Fe₂Ga₉ [I4/mmm] / DFT (r2SCAN) / current spin polarization along the optimal direction 24 % / maximal altermagnetic spin-splitting energy 0.67 eV / mean altermagnetic band splitting 0.125 eV / stabilization energy of the best altermagnetic state over the best non-altermagnetic state 26.5 meV per magnetic atom
Tl₃BiCl₆ [P2₁/c] / r²SCAN+rVV10 / atomic volume 31.0 Å3/atom
K₂RuBr₆ [I4/mmm] / DFT (r2SCAN) / atomic volume 31.0 Å3/atom
rock salt SrTe / DD-RSH-CAM with spin-orbit coupling / calculated smallest vertical gap relative to the band gap Eg, both from DD-RSH-CAM 0.87 eV
NaLiReAl [P4/nmm], ISPIN = 1 / DFT (r2SCAN) / formation energy per atom -0.09 eV per atom
Cu3PSe2S2 [Pmn21] / r²SCANh / calculated VBM–CBM gap 1.57 eV
hexagonal Y₂O₂S / DFT (r2SCAN) / formation energy per atom -3.52 eV per atom
U₄PuN₅ [Cm] / DFT (r2SCAN) / mass per unit volume 14.20 g/cc / energy relative to competing phases 27 meV atom⁻¹ / cohesive energy Ec 6.41 eV per atom / Fermi-level density of states 0.73 per eV per atom
ThAgTl [P6₃mc] / DFT (PBE) / atomic volume 26.1 Å3/atom
BeP₂O₆ [P4₃2₁2] / PBE0 / formation energy per atom -2.42 eV per atom
ordered K₀.₅Li₀.₅BeCl₃ [C2/c], ISPIN = 1 / DFT (PBE) / atomic volume 22.8 Å3/atom
BiCuSBr₂ [Cmcm], ISPIN = 1 / r²SCAN+rVV10 / atomic volume 23.4 Å3/atom
TiSBr [Pmmn] / r²SCAN+rVV10 / atomic volume 21.8 Å3/atom
PrNi₃O₆ [C2] / DFT (r2SCAN) (remark: 4f levels left out) / calculated VBM–CBM gap 0.64 eV
YRuIrGa₂ [P4/nmm], ISPIN = 1 / DFT (PBE) / formation energy per atom -0.54 eV per atom
LiLaMnGe₂ [I4̄m2] / DFT (r2SCAN) / mass per unit volume 5.79 g/cc / energy relative to competing phases 11 meV atom⁻¹ / cohesive energy Ec 3.96 eV per atom / Fermi-level density of states 0.46 per eV per atom
6H-BaFeO₂F / r²SCAN+rVV10 (remark: the magnetic order is undecided) / maximum local magnetic moment 3.77 Bohr magnetons / magnetization 0.29 T / energy of the lowest non-ferromagnetic order relative to the ferromagnetic state -335 meV per magnetic atom [expt.: ordered moment = 3.32 μB (6H hexagonal perovskite, for Fe, 300 K, neutron powder diffraction)]
Lu₂HfO₅ [Cc] / hybrid DFT (HSE06) / calculated VBM–CBM gap 6.18 eV
RbBaCl₃ [Pnma] / DFT (PBE) / atomic volume 34.7 Å3/atom
NaTi2O4 [P1] / r²SCAN+U / calculated Eg (direct) 0.77 eV
Na3AuS2 [R-3c] / DFT (PBE) / bulk modulus B0 28 GPa
GdO(OH) [Pmn21], compare: structure / DFT (PBE) / V_atom (PBE) 11.63 Å3/atom / formation energy ΔEf at the Perdew–Burke–Ernzerhof level -2.546 eV per atom / PBE maximum on-site magnetic moment 6.81 Bohr magnetons
YZn₃P₃ [R3m] / r²SCAN+rVV10 / mass per unit volume 4.71 g/cc / energy relative to competing phases -20 meV atom⁻¹ / cohesive energy Ec 3.60 eV per atom
Al₂VO₄(PO₄) [P2₁2₁2] / DFT (r2SCAN) / formation energy per atom -2.83 eV per atom